compound  symmetry  system  theory  remark  theoretical energy band gap [eV]  experimental value
LaMnSbO6  P312, No. 149  +1% (0001) biaxial strain  PBEsol+DMFT  -  2.8  -
C2HgN2O2  Cmce  -  evGW0@r2SCAN  -  6.4  optical gap 4.4 eV (optical measurement)
Sr2ZnPBi  Cmc21  at 2 GPa  r²SCAN  doubtful: the gap is so narrow that the bands may be crossed or inverted  0.1  -
zincblende magnesium selenide  -  -1.5% (001) biaxial strain  mTASK  -  5.7  unstrained MgSe (zincblende, F-43m): band gap 4.0 eV
ZnSnP14  Pnma, No. 62  uniaxial strain ε = -3% along [010]  HSE  -  1.8  unstrained ZnSnP14 (Pnma): band gap 1.6 eV
LaScO2Se  Cmcm, No. 63  uniaxial strain ε = +1.2% along [100]  HSEsol  -  3.0  -
Ti6IrBi  Pm-3, No. 200  6 GPa  HISS  -  0.0  -
Mn4GaAlN2  P-6m2, No. 187  using the Ti4GaAlN2 cell parameters  r²SCAN  -  0.0  -
Hf2Zr2NbN5  R-3m  on the lattice of Hf2Ti2NbN5  optB86b-vdW  -  0.0  -
TiRh2Al  P4/mmm  -  optB88-vdW  -  0.0  -
Mg4Ge3Se5Te2  R3m  -3% biaxial strain in the (0001) plane  mBEEF  -  0.6  -
Pt2Nb2MoWS12  C2  -  HSE  -  0.0  -
Ru5Ni2Si2Ge2  P3m1, No. 156  -  r²SCAN  -  0.0  -
C5H13O3P  P21/c  -  r2SCANh  -  6.4  -
Ni3Cu3Ga2  Pmmm, No. 47  -3% (010) biaxial strain  HSE  -  0.0  -
Cu3BiTe4  I-42m  -  r²SCAN  -  0.0  -